Computed values

With r2SCAN+U, we obtain for CaV2O4 (space group R3m) a maximum spin moment within an atomic sphere of 1.53 μ_B. When CaV2O4 (monoclinic distorted CaFe2O4-type, P21/c) is measured, the ordered moment is 0.97 μB (single crystal, for V, 6 K, single-crystal neutron diffraction). With r2SCAN, we obtain for CeIrAl4Si2 (space group P4/mmm) a maximum spin moment within an atomic sphere of 0.93 μ_B. As measured, CeIrAl4Si2 (P4/mmm) has an ordered moment of 1.41 μB (tetragonal KCu4S3 type, for Ce, 3.2 K, neutron powder diffraction).